DFT results

Crystal & Symmetry & System & observed & Method & Remark & Result \\
\hline
H$_{8}$TiAs$_{2}$F$_{6}$ & P$\bar{3}$m1 & - & - & rev-vdW-DF2 & doubtful & mean electron effective mass 6.27 electron masses \\
CuAlF$_{4}$ & P$\bar{4}$3m & at 6 GPa & - & LDA & - & mean electron effective mass 0.51 electron masses \\
niobium diarsenide (NbAs$_{2}$) & C2/m & -2% equibiaxial strain in (100) & - & SOGGA & - & energy relative to the unstrained cell 12.52 meV/atom; mean in-plane stress, positive in tension -5.679 GPa \\
carbon diselenide (CSe$_{2}$) & Pa$\bar{3}$ & at 1 GPa & - & HSEsol & - & calculated smallest direct gap 3.023 eV; hole mass (harmonic mean over directions) 0.894 m_e \\
MgCd$_{2}$SnSe$_{4}$ & Imm2 & - & - & LDA & doubtful: it includes the strain energy of another functional's geometry & formation energy -0.30 eV per atom \\
V4Si2CN & P-3m1 & - & - & MACE-MPA-0 (machine-learned potential) & - & bulk modulus 152 GPa \\
Mo$_{5}$Ni$_{4}$ & I4/mmm & under uniaxial strain of +1% in the [110] direction & - & PBEsol & - & density of states within about 0.2 eV of the Fermi level 0.915 states/eV per atom; energy relative to the unstrained cell 0.712 meV/atom; uniaxial stress, positive in tension 1.575 GPa \\
CH3SiNO & Pnma & - & - & r²SCAN+D3(BJ) & - & volume 12.2 Å³ per atom \\
C$_{2}$H$_{4}$O$_{2}$SSe & Pc & - & - & HSE06+D3 & - & mean electron effective mass 1.08 electron masses \\
iridium monosilicide (IrSi) & P2$_{1}$/c & +2.4% equibiaxial strain in (001) & unstrained IrSi (Pnma): volume = 13.99 Å³/atom (diffraction) & PBEsol & - & volume 13.9 Å³ per atom \\
Fe$_{13}$Ni & Amm2 & +1.5% equibiaxial strain in (100) & - & r2SCAN & doubtful: it relaxed to a cell whose proportions differ from the given one's by over 8% & volume 12.3 Å³ per atom \\
Ti3TaAl2N2 & P-6m2 & - & - & PET-OMat-S (machine-learned potential) & - & volume 13.5 Å³ per atom \\
V$_{5}$B$_{6}$ & Cmmm & +1.2% equibiaxial strain in (001) & - & TM & - & density of states within about 0.4 eV of the Fermi level 0.382 states/eV per atom \\
Ba$_{3}$NiRu$_{2}$Ir$_{3}$As$_{6}$ & F222 & +2.4% equibiaxial strain in (100) & - & MACE-MPA-0 (machine-learned potential) & - & energy relative to the unstrained cell 10.11 meV/atom; mean in-plane stress, positive in tension 2.930 GPa \\
Sr$_{4}$AuHg$_{3}$ & Pmm2 & - & - & r²SCAN+rVV10 & - & density of states within about 0.2 eV of the Fermi level 0.800 states/eV per atom \\
Zn$_{2}$HfPbO$_{6}$ & R3 & - & - & PBEsol & - & hole mass (harmonic mean over directions) 1.715 m_e \\